Calculated properties

compound	symmetry	functional	result	expt.
IrReSi<sub>4</sub>	#64	a learned potential, quasi-harmonic to first order, on a structure that the potential relaxed and DFT didn't	orientationally averaged coefficient of linear thermal expansion α at 300 K from a machine-learned interatomic potential 7.4 10⁻⁶/K; mean linear thermal expansion coefficient from 300 to 1000 K predicted by a machine-learning potential 8.2 10⁻⁶/K; average Grüneisen parameter at 300 K from a machine-learning potential 1.69; MLIP-predicted isochoric thermal pressure coefficient at 300 K 4.19 MPa/K; axial thermal expansivity along a at T = 300 K using a machine-learned force field 8.3 10⁻⁶/K; linear thermal expansion coefficient along the b axis at 300 K from a machine-learned potential 6.9 10⁻⁶/K	-
Mo<sub>6</sub>La<sub>4</sub>O<sub>19</sub>	#197	a learned potential, quasi-harmonic to first order, on a structure that the potential relaxed and DFT didn't	orientationally averaged coefficient of linear thermal expansion α at 300 K from a machine-learned interatomic potential 9.0 10⁻⁶/K; mean linear thermal expansion coefficient from 300 to 1000 K predicted by a machine-learning potential 10.2 10⁻⁶/K; average Grüneisen parameter at 300 K from a machine-learning potential 1.33; MLIP-predicted isochoric thermal pressure coefficient at 300 K 3.44 MPa/K; axial thermal expansivity along a at T = 300 K using a machine-learned force field 9.0 10⁻⁶/K; linear thermal expansion coefficient along the b axis at 300 K from a machine-learned potential 9.0 10⁻⁶/K	-
Ga<sub>3</sub>Ni<sub>8</sub>NbMg<sub>3</sub>Ge	#221	a learned potential, quasi-harmonic to first order, on a structure that the potential relaxed and DFT didn't	orientationally averaged coefficient of linear thermal expansion α at 300 K from a machine-learned interatomic potential 15.2 10⁻⁶/K; mean linear thermal expansion coefficient from 300 to 1000 K predicted by a machine-learning potential 15.9 10⁻⁶/K; average Grüneisen parameter at 300 K from a machine-learning potential 2.10; MLIP-predicted isochoric thermal pressure coefficient at 300 K 6.31 MPa/K; axial thermal expansivity along a at T = 300 K using a machine-learned force field 15.2 10⁻⁶/K; linear thermal expansion coefficient along the b axis at 300 K from a machine-learned potential 15.2 10⁻⁶/K	-
Rh<sub>2</sub>SrO<sub>4</sub>	#62	a learned potential, quasi-harmonic to first order, on a structure that the potential relaxed and DFT didn't	orientationally averaged coefficient of linear thermal expansion α at 300 K from a machine-learned interatomic potential 6.5 10⁻⁶/K; mean linear thermal expansion coefficient from 300 to 1000 K predicted by a machine-learning potential 8.0 10⁻⁶/K; average Grüneisen parameter at 300 K from a machine-learning potential 1.37; MLIP-predicted isochoric thermal pressure coefficient at 300 K 3.75 MPa/K; axial thermal expansivity along a at T = 300 K using a machine-learned force field 10.0 10⁻⁶/K; linear thermal expansion coefficient along the b axis at 300 K from a machine-learned potential 4.0 10⁻⁶/K	-
PON	P41	a learned potential, quasi-harmonic to first order, on a structure that the potential relaxed and DFT didn't	orientationally averaged coefficient of linear thermal expansion α at 300 K from a machine-learned interatomic potential 6.5 10⁻⁶/K; mean linear thermal expansion coefficient from 300 to 1000 K predicted by a machine-learning potential 8.2 10⁻⁶/K; average Grüneisen parameter at 300 K from a machine-learning potential 0.47; MLIP-predicted isochoric thermal pressure coefficient at 300 K 0.90 MPa/K; axial thermal expansivity along a at T = 300 K using a machine-learned force field 5.4 10⁻⁶/K; linear thermal expansion coefficient along the b axis at 300 K from a machine-learned potential 5.4 10⁻⁶/K	-
TaMg<sub>2</sub>Cu<sub>3</sub>O<sub>6</sub>	#12	a learned potential, quasi-harmonic to first order, on a structure that the potential relaxed and DFT didn't	orientationally averaged coefficient of linear thermal expansion α at 300 K from a machine-learned interatomic potential 7.3 10⁻⁶/K; mean linear thermal expansion coefficient from 300 to 1000 K predicted by a machine-learning potential 9.0 10⁻⁶/K; average Grüneisen parameter at 300 K from a machine-learning potential 0.97; MLIP-predicted isochoric thermal pressure coefficient at 300 K 2.63 MPa/K	-
BN	#38	a learned potential, quasi-harmonic to first order, on a structure that the potential relaxed and DFT didn't	orientationally averaged coefficient of linear thermal expansion α at 300 K from a machine-learned interatomic potential 0.5 10⁻⁶/K; mean linear thermal expansion coefficient from 300 to 1000 K predicted by a machine-learning potential 2.3 10⁻⁶/K; average Grüneisen parameter at 300 K from a machine-learning potential 0.20; MLIP-predicted isochoric thermal pressure coefficient at 300 K 0.38 MPa/K; axial thermal expansivity along a at T = 300 K using a machine-learned force field -0.6 10⁻⁶/K; linear thermal expansion coefficient along the b axis at 300 K from a machine-learned potential -0.2 10⁻⁶/K	BN (hexagonal layered, AA' stacking, P63/mmc): linear thermal expansion coefficient = 13.2 10⁻⁶/K (298 to 1280 K, synchrotron powder XRD); BN (hexagonal): linear thermal expansion coefficient = 1.2 10⁻⁶/K (in the basal plane, 298 K, pyrolytic (CVD), turbostratic)
CaAl4O7	C2/c	a learned potential, quasi-harmonic to first order, on a structure that the potential relaxed and DFT didn't	orientationally averaged coefficient of linear thermal expansion α at 300 K from a machine-learned interatomic potential 2.4 10⁻⁶/K; mean linear thermal expansion coefficient from 300 to 1000 K predicted by a machine-learning potential 3.9 10⁻⁶/K; average Grüneisen parameter at 300 K from a machine-learning potential 0.39; MLIP-predicted isochoric thermal pressure coefficient at 300 K 0.87 MPa/K	linear thermal expansion coefficient = 5 10⁻⁶/K (273 to 1123 K)
ScIn3S6	P-31c	a learned potential, quasi-harmonic to first order, on a structure that the potential relaxed and DFT didn't	orientationally averaged coefficient of linear thermal expansion α at 300 K from a machine-learned interatomic potential 10.8 10⁻⁶/K; mean linear thermal expansion coefficient from 300 to 1000 K predicted by a machine-learning potential 11.5 10⁻⁶/K; average Grüneisen parameter at 300 K from a machine-learning potential 0.33; MLIP-predicted isochoric thermal pressure coefficient at 300 K 0.40 MPa/K; axial thermal expansivity along a at T = 300 K using a machine-learned force field 15.3 10⁻⁶/K; linear thermal expansion coefficient along the b axis at 300 K from a machine-learned potential 15.3 10⁻⁶/K	-
AlAgO<sub>2</sub>	#166	a learned potential, quasi-harmonic to first order, on a structure that the potential relaxed and DFT didn't	orientationally averaged coefficient of linear thermal expansion α at 300 K from a machine-learned interatomic potential 7.2 10⁻⁶/K; mean linear thermal expansion coefficient from 300 to 1000 K predicted by a machine-learning potential 8.9 10⁻⁶/K; average Grüneisen parameter at 300 K from a machine-learning potential 1.34; MLIP-predicted isochoric thermal pressure coefficient at 300 K 3.69 MPa/K; axial thermal expansivity along a at T = 300 K using a machine-learned force field 8.8 10⁻⁶/K; linear thermal expansion coefficient along the b axis at 300 K from a machine-learned potential 8.8 10⁻⁶/K	-
Th2S3-type Ti<sub>2</sub>O<sub>3</sub>	-	a learned potential, quasi-harmonic to first order, on a structure that the potential relaxed and DFT didn't	orientationally averaged coefficient of linear thermal expansion α at 300 K from a machine-learned interatomic potential 6.7 10⁻⁶/K; mean linear thermal expansion coefficient from 300 to 1000 K predicted by a machine-learning potential 8.4 10⁻⁶/K; average Grüneisen parameter at 300 K from a machine-learning potential 1.55; MLIP-predicted isochoric thermal pressure coefficient at 300 K 5.05 MPa/K; axial thermal expansivity along a at T = 300 K using a machine-learned force field 7.7 10⁻⁶/K; linear thermal expansion coefficient along the b axis at 300 K from a machine-learned potential 7.1 10⁻⁶/K	Ti2O3 (R-3c): linear thermal expansion coefficient = 26 10⁻⁶/K (along c, 283 to 333 K), linear thermal expansion coefficient = -5.8 10⁻⁶/K (along a, 283 to 333 K); Ti2O3 (α-Al2O3 type (trigonal), R-3c): Grüneisen parameter = 1.132 (single crystal, 300 K, from Hill average bulk modulus, ultrasonic pulse)